Simulation summary

Task: estimate the HSE06 result for Ti4SiC2Sb (space group P-6m2).
Answer: density of states within about 0.2 eV of the Fermi energy 0.414 states/eV per atom

Q: What does HLE17 give for SrMgSi (space group No. 131)?
A: The density of states within about 0.2 eV of the Fermi energy is 0.132 states/eV per atom.

Task: estimate the LAK result for In3Ir2Ag (space group P4/mmm).
Answer: density of states within about 0.2 eV of the Fermi energy 0.334 states/eV per atom

Task: estimate the AM05 result for Zr$_2$VIn$_3$ (space group No. 166).
Answer: density of states within about 0.2 eV of the Fermi energy 0.843 states/eV per atom, spin polarisation near the Fermi level -2.40 % and highest spin moment of any atom 0.869 Bohr magnetons

Q: What does WC give for Zr$_4$GaSnN$_2$ (space group No. 187)?
A: The density of states within about 0.2 eV of the Fermi energy is 0.452 states/eV per atom.

Experimentally, LaFeO3 (orthorhombic perovskite, Pnma) has an ordered moment of 4.6 μB (for Fe).
Task: estimate the mBEEF result for rhombohedral LaFeO$_3$.
Answer: density of states within about 0.2 eV of the Fermi energy 0.151 states/eV per atom, spin polarisation near the Fermi level -18.45 % and highest spin moment of any atom 4.154 Bohr magnetons

Q: What does r2SCAN-L give for TiNb (space group No. 65)?
A: The density of states within about 0.2 eV of the Fermi energy is 2.085 states/eV per atom and the average electron speed at the Fermi level is 3.676 10⁵ m/s.

Q: What does HSE06 give for Mg4Zn3In (space group P4/mmm)?
A: The density of states within about 0.2 eV of the Fermi energy is 0.332 states/eV per atom.

Q: What does PBEsol+SOC give for Ti$_2$CrMn$_2$Fe (space group No. 12) (remark: doubtful)?
A: The density of states within about 0.2 eV of the Fermi energy is 0.932 states/eV per atom, the highest spin moment of any atom is 1.423 Bohr magnetons and the maximum absolute local orbital moment is 0.027 Bohr magnetons.

Q: What does PBEsol give for rutile IrO$_2$ (+2% strain along the [100] axis, no transverse cell relaxation)?
A: The density of states within about 0.2 eV of the Fermi energy is 0.492 states/eV per atom, the strain energy is 4.356 meV atom⁻¹ and the uniaxial stress (+ tensile, − compressive) is 6.510 GPa.

Task: estimate the v2-sregTM result for Ca$_2$Ag$_3$Au (space group No. 166) (same cell size and shape as Ca$_2$Pd$_3$Au).
Answer: density of states within about 0.2 eV of the Fermi energy 0.603 states/eV per atom

Q: What does rSCAN give for ScAgCd$_2$ (space group No. 225)?
A: The density of states within about 0.2 eV of the Fermi energy is 0.438 states/eV per atom and the average electron speed at the Fermi level is 5.808 10⁵ m/s.